We ran DFT (r2SCAN) on Ag$_{3}$AuSe$_{2}$ (space group R32, No. 155) (-1% strain applied along the [11$\bar{2}$0] axis) and found that its calculated band gap E$_{g}$ is 0.17 eV. When unstrained Ag3AuSe2 (I4132) is measured, the band gap is 0.9 eV (powder, diffuse reflectance). We ran DFT (PBEsol) on PtCu$_{3}$Al$_{4}$ (space group P4/mmm, No. 123) and found that its wavenumber of the lowest-lying optical phonon at the Brillouin zone centre (negative if imaginary) is 74.53 cm⁻¹. We ran rVV10 on Hf$_{2}$Sn$_{2}$Se$_{5}$S$_{3}$ (space group Cm, No. 8) and found that its ΔE$_{f}$ is -0.90 eV per atom. When Zr$_{2}$RuAl$_{3}$ (space group R$\bar{3}$m, No. 166) is calculated with N12, the ΔE$_{f}$ is -0.61 eV per atom. We ran PBEsol+D3(BJ) on In2GaAsSb2 (space group P3m1) and found that its ΔE$_{f}$ is -0.05 eV per atom. When Y$_{3}$SbTe$_{2}$ (space group P$\bar{3}$m1, No. 164) is calculated with DFT (r2SCAN), the density ρ is 6.029 g/cm³, the average nearest-neighbor distance is 3.070 Å, the lattice parameter a is 4.372 Å, the cell length c is 10.71 Å and the average distance from the Y site to its 6 nearest neighbors is 3.092 Å. When mercuric selenide (space group R3m, No. 160) is calculated with DFT (PBEsol), the wavenumber of the lowest-lying optical phonon at the Brillouin zone centre (negative if imaginary) is 15.68 cm⁻¹. We ran r²SCAN+D4 on K$_{4}$H$_{2}$ClBr (space group P2/m, No. 10) ((001)-plane biaxial strain: -1.5%) and found that its calculated minimum direct band gap is 4.251 eV. We ran DFT (r2SCAN) on Si$_{2}$GeSn (space group P3m1, No. 156) (pressure: 1 GPa) and found that its relative volume change is -1.348 %. We ran hybrid DFT (HSE06) on SrSbAsO$_{6}$ (space group P312, No. 149) and found that its calculated band gap E$_{g}$ is 5.05 eV. When Sn$_{4}$STe$_{3}$ (space group R$\bar{3}$m, No. 166) is calculated with DFT (r2SCAN), the average volume per atom is 30.2 Å3/atom. When Li$_{2}$MgZnH$_{6}$ (space group R3, No. 146) is calculated with r²SCAN+D3(BJ), the direction-averaged hole mass m$_{h}$ (harmonic mean) is 1.766 m_e and the max. Γ phonon freq. (computed cell) is 1501 cm⁻¹.